DFT results

We ran PET-MAD-S 1.6 (machine-learned potential) on SnCSi6 (space group I2_12_12_1, no. 24) and found that its Voigt–Reuss–Hill shear modulus is 60.58 GPa, its E_Hill is 149.2 GPa, its highest Γ-point phonon frequency of the simulation cell is 639.6 cm^-1, its polycrystalline Poisson's ratio ν (Hill average) is 0.232, its longitudinal wave speed c_L in a polycrystal is 7.164 km/s and its transverse elastic wave velocity in the polycrystal is 4.233 km/s.
When SnAu2Ag2 (space group Cm, no. 8) is calculated with PET-OMat-S (machine-learned potential), the Voigt–Reuss–Hill shear modulus is 13.18 GPa, the E_Hill is 37.62 GPa, the formation energy referenced to the I4/m phases of Ag4Sn and Au4Sn is -35.24 meV per atom, the polycrystalline Poisson's ratio ν (Hill average) is 0.428, the longitudinal wave speed c_L in a polycrystal is 2.868 km/s and the transverse elastic wave velocity in the polycrystal is 1.020 km/s.
We ran GFN1-xTB (tight binding) on ZrSe2 (space group Fd-3m) and found that its Voigt–Reuss–Hill shear modulus is 14.07 GPa, its E_Hill is 35.76 GPa, its elastic tensor component C11 is 36.94 GPa, its elastic tensor component C12 is 20.49 GPa, its elastic tensor component C44 is 20.16 GPa and its polycrystalline Poisson's ratio ν (Hill average) is 0.271.
When Pd4Ti2ZrSb4 (space group I-42m, no. 121) is calculated with PET-MAD-S 1.6 (machine-learned potential), the Voigt–Reuss–Hill shear modulus is 34.49 GPa, the E_Hill is 92.76 GPa, the elastic tensor component C11 is 130.4 GPa, the elastic tensor component C12 is 86.58 GPa, the elastic tensor component C13 is 84.17 GPa and the elastic tensor component C33 is 126.2 GPa.
When BaLaAsSe (space group R3m) is calculated with MACE-MPA-0 (machine-learned potential), the Voigt–Reuss–Hill shear modulus is 29.75 GPa, the E_Hill is 74.19 GPa, the elastic tensor component C11 is 86.89 GPa, the elastic tensor component C12 is 27.47 GPa, the elastic tensor component C13 is 33.70 GPa and the elastic tensor component C33 is 76.44 GPa.
We ran SevenNet-l3i5 (machine-learned potential) on Bi3ScO6 (space group P2_1/c, no. 14) and found that its Voigt–Reuss–Hill shear modulus is 47.39 GPa, its E_Hill is 125.2 GPa, its polycrystalline Poisson's ratio ν (Hill average) is 0.321, its longitudinal wave speed c_L in a polycrystal is 4.583 km/s, its transverse elastic wave velocity in the polycrystal is 2.354 km/s and its θ_D from the mean sound velocity is 318.9 K.
When Zn4C4PN7 (space group P1, no. 1) is calculated with PET-OMAD-S (machine-learned potential), the Voigt–Reuss–Hill shear modulus is 18.99 GPa, the E_Hill is 51.97 GPa, the highest Γ-point phonon frequency of the simulation cell is 2086 cm^-1, the formation energy referenced to the I-42d phases of ZnCN2 and ZnCP2 is 18.50 meV per atom, the polycrystalline Poisson's ratio ν (Hill average) is 0.368 and the longitudinal wave speed c_L in a polycrystal is 5.298 km/s.
When Cd3ZnSSe2Te (space group Amm2, no. 38) is calculated with PET-OMAD-S (machine-learned potential), the Voigt–Reuss–Hill shear modulus is 16.83 GPa, the E_Hill is 45.38 GPa, the highest Γ-point phonon frequency of the simulation cell is 244.0 cm^-1, the formation energy referenced to the Amm2 phases of Cd4SSe2Te and Zn4SSe2Te is 38.56 meV per atom, the polycrystalline Poisson's ratio ν (Hill average) is 0.348 and the longitudinal wave speed c_L in a polycrystal is 3.621 km/s.
When scandium oxide (space group R-3c, no. 167) is calculated with MACE-MPA-0 (machine-learned potential), the Voigt–Reuss–Hill shear modulus is 83.25 GPa, the E_Hill is 213.5 GPa, the elastic tensor component C11 is 299.1 GPa, the elastic tensor component C12 is 133.4 GPa, the elastic tensor component C13 is 97.59 GPa and the elastic tensor component C33 is 234.1 GPa. In the lab, Sc2O3 (Ia-3) shows a shear modulus of 90.52 GPa (sonic resonance) and a Young's modulus of 225 GPa (ceramic).
We ran EAM (force field) on Ti4Cu9Ag3 (space group Pm-3m) and found that its Voigt–Reuss–Hill shear modulus is 25.91 GPa, its E_Hill is 71.91 GPa, its highest Γ-point phonon frequency of the simulation cell is 269.3 cm^-1 and its polycrystalline Poisson's ratio ν (Hill average) is 0.388.
We ran PET-OMAD-S (machine-learned potential) on AgAuCuSn (space group P21/m) and found that its Voigt–Reuss–Hill shear modulus is 18.15 GPa, its E_Hill is 51.34 GPa, its polycrystalline Poisson's ratio ν (Hill average) is 0.415, its longitudinal wave speed c_L in a polycrystal is 3.237 km/s, its transverse elastic wave velocity in the polycrystal is 1.236 km/s and its θ_D from the mean sound velocity is 162.3 K.
We ran DFT-PBEsol on NiPd2Te6 (space group P-31m, no. 162) and found that its Voigt–Reuss–Hill shear modulus is 29.48 GPa, its E_Hill is 76.85 GPa, its elastic tensor component C11 is 127.3 GPa, its elastic tensor component C12 is 54.19 GPa, its elastic tensor component C13 is 41.38 GPa and its elastic tensor component C33 is 79.14 GPa.